Computed values

MgCo in #123
functional: DFT-LDA
lowest ω_opt(Γ) (< 0 if imaginary): 238.7 1/cm

Ti₂ReB₂ in #127
functional: PET-MAD-S 1.6 (machine-learned potential)
mean atomic volume: 11.2 Å³ per atom
measured: volume = 11.09 Å³/atom (diffraction)

LiLa₂AuO₂Te₂ in #115, (001)-plane biaxial strain: -0.75%
functional: MS-B86bl
calculated minimum direct energy gap: 1.401 eV

Y₂ZrO₅ in #63
functional: SevenNet-0 (machine-learned potential)
mean atomic volume: 14.5 Å³ per atom

MgHfSe₃ in #148
functional: r2SCAN meta-GGA
effective mass of electrons: 0.93 m₀

Zr3IrRhNiAl3 in P-6
functional: r2SCAN meta-GGA
basal-plane resistivity due to electron-phonon scattering at 300 K: 158.6 micro-ohm cm
phonon contribution to the c-axis resistivity at 300 K: 18.18 micro-ohm cm
electron-phonon interaction constant lambda: 0.455
electronic mean free path at T = 300 K: 4.725 nm

Ti4CN3 in P-3m1
functional: PET-OMat-S (machine-learned potential)
mean atomic volume: 9.8 Å³ per atom

GaB3N3As in R3m
functional: r2SCAN meta-GGA
lowest ω_opt(Γ) (< 0 if imaginary): 99.22 1/cm

YInOSe2 in P4/nmm
functional: MACE-MPA-0 (machine-learned potential)
remark: without LO-TO splitting
maximum zone-center phonon frequency (no LO-TO splitting): 452 1/cm

HgSc₂Se₄ in #111
functional: PET-OMat-S (machine-learned potential)
mean atomic volume: 30.6 Å³ per atom

AlGa₃Se₄Te₂ in #8
functional: HSE06 hybrid DFT
calculated band gap: 1.73 eV

LaIr₂Ga₂ in #139
functional: MACE-MPA-0 (machine-learned potential)
remark: without LO-TO splitting
maximum zone-center phonon frequency (no LO-TO splitting): 215 1/cm